Formula  Symmetry  System  lab value  Theory  Remark  Result
body-centered cubic strontium  -  -  -  DFT-LDA  -  density of states within about 0.2 eV of the Fermi level 1.023 states/eV per atom; mean Fermi velocity 3.163 10⁵ m/s
beta-cobalt  -  -  saturation moment per atom 1.7 μB (fcc, approximate value)  r2SCAN meta-GGA  -  magnetic moment 1.81 μB per atom
GeSiCSn  Pmm2, orthorhombic  -  -  DFT (PBEsol)  -  lattice constant a 3.145 Å; lattice constant b 4.027 Å; lattice constant c 5.679 Å; density 5.343 g/cm³; mean distance to the nearest neighbour 2.106 Å
YNi2Si2  I4/mmm  -  -  PBE+rVV10L  -  density of states within about 0.2 eV of the Fermi level 0.610 states/eV per atom
cadmium indium selenide  Fmm2, orthorhombic  -  -  DFT (PBEsol)  -  energy relative to the I-4 order 1.057 meV/atom
4H-Ge  P63/mmc  -  Ge (Fd-3m): highest zone-centre phonon 300 cm⁻¹ (at room temperature, by Raman spectroscopy, on intrinsic Ge)  CHGNet 0.3.0 (machine-learned potential)  without LO-TO splitting  highest zone-center phonon 185 cm⁻¹
A15 Nb3Pt  Pm-3n  at 8 GPa  Nb3Pt (Pm-3n) at ambient pressure: volume 16.96 Å³/atom (diffraction)  DFT (PBEsol)  -  volume 16.3 Å³ per atom
hafnium ditelluride  Fd-3m, cubic  -  -  DFT (PBEsol)  without LO-TO splitting  highest zone-center phonon 170 cm⁻¹
LiLaCdP2  Pmmm, orthorhombic  at 5 GPa  -  DFT (PBEsol)  -  lattice constant a 3.896 Å; lattice constant b 4.019 Å; lattice constant c 5.751 Å; density 5.904 g/cm³; mean distance to the nearest neighbour 2.576 Å
Al4TeSeS2  P3m1, trigonal  +1% biaxial strain in the (0001) plane  -  PBE+D3(BJ)  -  lowest optical phonon at the zone centre (negative if imaginary) 25.47 cm⁻¹
TaNb2P3  P-3m1  -  -  revPBE  -  density of states within about 0.2 eV of the Fermi level 0.725 states/eV per atom
Cs2LiLuCl6  R-3m, rhombohedral  -  -  HSE06 hybrid DFT  -  theoretical band gap 6.81 eV